DFT results

| Compound | Space group | Case | Method | Remark | Result | lab value |
|---|---|---|---|---|---|---|
| Be5 Fe1 | No. 216 | uniaxially strained by -1.5% along [001] | PBEsol | - | density 3.481 g/cm³; mean distance to the nearest neighbour 2.140 Å; shortest distance from Be to its first shell of neighbours 2.023 Å; longest distance from Be to its first shell of neighbours 2.501 Å; mean transverse strain 0.344 % | unstrained Be5 Fe1 (phase not stated): density 3.289 g/cm³ (X-ray density) |
| PdSe | P63/mmc | - | r2SCAN | - | density of states within about 0.2 eV of the Fermi level 0.488 states/eV per atom; mean Fermi velocity 4.447 10⁵ m/s | - |
| indium monobismuthide (InBi) | No. 187 | uniaxially strained by -1% along [0001] | HSE06 | doubtful: the k-mesh, or the interpolation on it, may be too coarse | density of states within about 0.2 eV of the Fermi level 0.450 states/eV per atom | - |
| C2 Si1 Ti1 | No. 160 | - | SevenNet-0 (machine-learned potential) | - | elastic constant C11 290.1 GPa; elastic constant C12 165.9 GPa; elastic constant C13 140.1 GPa; elastic constant C33 332.8 GPa; elastic constant C44 -93.05 GPa | - |
| TaMoCr2C2 | Pm | - | r2SCAN | - | energy of formation -0.15 eV per atom | - |
| Cu3 Ti2 W2 | No. 156 | - | EAM (force field) | - | volume 14.8 Å³ per atom | - |
| beta-tridymite silicon(IV) oxide | - | sheared by +0.75% between the [11-20] and [0001] axes | B1WC | - | theoretical band gap 7.21 eV | unstrained SiO2 (phase not stated): band gap 9.0 eV (300 K) |
| krypton (Kr) | No. 194 | - | HSE06+D3 | doubtful: the differences between the cells may be largely numerical noise or rounding | density 2.502 g/cm³; mean distance to the nearest neighbour 4.283 Å; lattice constant a 4.283 Å; lattice constant c 7.001 Å; shortest distance from Kr to another atom 4.283 Å | Kr (P63/mmc): a = 4 Å (film, 26 K); Kr (fcc, Fm-3m): density 3 g/cm³ (85 K, X-ray) |
| Cd5 Hg2 Te7 | No. 160 | (0001) plane strained biaxially by +1.5% | r2SCAN | - | lattice constant a 4.714 Å; lattice constant c 78.54 Å; density 6.119 g/cm³; mean distance to the nearest neighbour 2.849 Å; shortest distance from Cd to its first shell of neighbours 2.843 Å; longest distance from Cd to its first shell of neighbours 2.864 Å | - |
| Cd5 S3 Se3 Zn1 | No. 156 | (10-10) plane strained biaxially by -2.25% | Stillinger-Weber (force field) | - | energy relative to the unstrained cell 10.18 meV/atom; mean in-plane stress, positive in tension -2.904 GPa | - |
| Cd1 S1 Se3 Zn3 | No. 8 | - | r2SCAN | - | energy of formation -0.84 eV per atom | - |
| Fe3Co4Pd3 | P3m1 | - | PBEsol+DMFT | - | largest lasting moment of a d shell in the paramagnet 2.373 μB; largest instantaneous moment of a d shell 2.691 μB | - |
| MnFe2PtPd2 | P4mm | on the lattice of MnFe2PtNi2 | PBEsol | - | net moment 0.00 μB per atom | - |
| Ca1 La2 O4 | No. 227 | - | r2SCAN | - | mean electron mass 0.89 electron masses | - |
| Al5 As7 Ga3 P1 | No. 160 | - | PBEsol | - | mean electron mass 0.08 electron masses | - |
| As1 Pb1 Sc4 Te2 | No. 10 | - | r2SCAN | - | volume 24.6 Å³ per atom | - |